First-principles data

Q: What does r2SCAN give for orthorhombic MoTaSi (space group No. 69)?
A: The crystal density is 11.10 g cm⁻³, the average nearest-neighbour interatomic distance is 2.561 Å, the cell parameter a is 5.012 Å, the lattice parameter b is 8.463 Å, the unit-cell parameter c is 8.606 Å and the mean distance between the molybdenum site and the 15 closest atoms is 2.964 Å.

Task: estimate the PET-OMat-S (machine-learned potential) result for Ti6GeSi (space group P-6m2).
Answer: E_form -0.4 eV per atom

Q: What does r2SCAN give for InAl2GaBAs5 (space group Cm)?
A: The electron effective mass is 0.34 m0.

Q: What does WC give for trigonal YLi3Sb2 (space group No. 164)?
A: The V/N is 21 Å³/atom.

Q: What does PBEsol give for TiTaNb2 (space group Fm-3m) (on the lattice of TiTaMo2) (remark: without LO-TO splitting)?
A: The ω_max(Γ) is 246 cm-1.

Q: What does HSE06 give for Mg2Sc2Cu (space group I4/mmm)?
A: The frequency of the lowest Γ-point optical mode (negative values denote imaginary frequencies) is 118.6 cm-1.

Task: estimate the LDA result for SnGeSeTe (space group P21/m) (-1% uniaxial strain along [010]).
Answer: frequency of the lowest Γ-point optical mode (negative values denote imaginary frequencies) 31.02 cm-1

Q: What does PBEsol give for rhombohedral Ga2Ag6Ca3Sr (space group No. 160)?
A: The V/N is 21 Å³/atom.

Task: estimate the PET-OMat-S (machine-learned potential) result for Cu2CdGeS3Se (space group Cm).
Answer: elastic-constant Debye temperature TD 277.9 K

Task: estimate the SevenNet-0 (machine-learned potential) result for tetragonal Ru3Nb2La (space group No. 123) (+1.6% isotropic strain within the (100) plane).
Answer: E_strained − E_unstrained 3.871 meV atom⁻¹ and average of the two in-plane principal stresses (tension taken as positive) 2.197 GPa

Q: What does HSE06 give for rhombohedral In4HgAs4Se (space group No. 160) (remark: doubtful: the gap is so narrow that the bands may be inverted)?
A: The electron effective mass is 0.02 m0.

Task: estimate the r2SCAN+rVV10 result for Ca3Cu2Zn2P4 (space group P-3m1).
Answer: V/N 18 Å³/atom
In the lab, Ca3Cu2Zn2P4 (P-3m1) shows a volume of 18.71 Å³/atom (diffraction).

Q: What does PBEsol give for monoclinic Sn2Mg2Se3Te (space group No. 8)?
A: The elastic-constant Debye temperature TD is 253.5 K.

Q: What does r2SCAN give for triclinic ZrAg2Cs2S3Se (space group No. 1)?
A: The frequency of the lowest Γ-point optical mode (negative values denote imaginary frequencies) is 27.81 cm-1, the average high-frequency dielectric constant is 4.445 and the static refractive index n(0) averaged over directions is 2.108.

Task: estimate the LDA result for Ag2GeS3 (space group Imm2).
Answer: near-Fermi-level density of states (DOS, window half-width ≈ 0.4 eV) 0.142 states/eV per atom

Q: What does LDA give for orthorhombic PbNa2I4 (space group No. 65) (remark: doubtful)?
A: The average high-frequency dielectric constant is 4.370 and the static refractive index n(0) averaged over directions is 2.090.